{"formula": "monoclinic Cu3F2O2", "sg": "#14", "xc": "r2SCAN+U+rVV10", "maximum local moment m_max [μB]": 0.71, "μ0M [T]": 0.00, "energy advantage of parallel spin alignment over the best alternative arrangement [meV per magnetic atom]": -6}
{"formula": "trigonal Ni4SiSr", "sg": "#143", "xc": "r2SCAN", "remark": "the magnetic order is undecided", "maximum local moment m_max [μB]": 0.78, "μ0M [T]": 0.16, "magnitude of the spin polarization at the Fermi level [%]": 36}
{"formula": "trigonal In2SrTe6W", "sg": "#164", "xc": "r2SCAN", "remark": "the magnetic order is undecided", "maximum local moment m_max [μB]": 1.90, "μ0M [T]": 0.07, "magnitude of the spin polarization at the Fermi level [%]": 79, "energy advantage of parallel spin alignment over the best alternative arrangement [meV per magnetic atom]": 0.0}
{"formula": "orthorhombic BaFe2GeSe6", "sg": "#23", "xc": "r2SCAN", "maximum local moment m_max [μB]": 3.44, "μ0M [T]": 0.00, "energy advantage of parallel spin alignment over the best alternative arrangement [meV per magnetic atom]": -474}
{"formula": "monoclinic FePtTe3", "sg": "#7", "xc": "r2SCAN", "maximum local moment m_max [μB]": 3.14, "μ0M [T]": 0.00, "energy advantage of parallel spin alignment over the best alternative arrangement [meV per magnetic atom]": -179}
{"formula": "orthorhombic O16Rh5V3", "sg": "#65", "xc": "r2SCAN+rVV10", "remark": "the magnetic order is undecided", "maximum local moment m_max [μB]": 0.36, "μ0M [T]": 0.04, "magnitude of the spin polarization at the Fermi level [%]": 30, "energy advantage of parallel spin alignment over the best alternative arrangement [meV per magnetic atom]": 2}
{"formula": "rhombohedral Mg4O5V", "sg": "#166", "xc": "r2SCAN", "maximum local moment m_max [μB]": 2.07, "energy advantage of parallel spin alignment over the best alternative arrangement [meV per magnetic atom]": -402}
{"formula": "Ni3Pd", "sg": "P63/mmc", "xc": "r2SCAN", "maximum local moment m_max [μB]": 0.85, "μ0M [T]": 0.64, "magnitude of the spin polarization at the Fermi level [%]": 80, "energy advantage of parallel spin alignment over the best alternative arrangement [meV per magnetic atom]": 35, "experimental value": "Ni0.75Pd0.25 (alloy, Fm-3m): saturation moment per atom 0.59 μB"}
{"formula": "tetragonal Cr8LaSi8Th3", "sg": "#123", "xc": "PBEsol", "maximum local moment m_max [μB]": 2.07, "μ0M [T]": 0.00, "magnitude of the spin polarization at the Fermi level [%]": 0.00, "energy advantage of parallel spin alignment over the best alternative arrangement [meV per magnetic atom]": -129}
{"formula": "IrWO5", "sg": "P21", "xc": "r2SCAN+rVV10", "remark": "the magnetic order is undecided", "maximum local moment m_max [μB]": 0.27, "μ0M [T]": 0.06, "magnitude of the spin polarization at the Fermi level [%]": 41, "energy advantage of parallel spin alignment over the best alternative arrangement [meV per magnetic atom]": 0.2}
{"formula": "hexagonal Ni2O5Zn2", "sg": "#194", "xc": "r2SCAN+U", "maximum local moment m_max [μB]": 1.65, "μ0M [T]": 0.00, "energy advantage of parallel spin alignment over the best alternative arrangement [meV per magnetic atom]": -13}
{"formula": "orthorhombic Al3CuO6", "sg": "#33", "xc": "r2SCAN", "maximum local moment m_max [μB]": 1.03, "μ0M [T]": 0.00, "energy advantage of parallel spin alignment over the best alternative arrangement [meV per magnetic atom]": -4}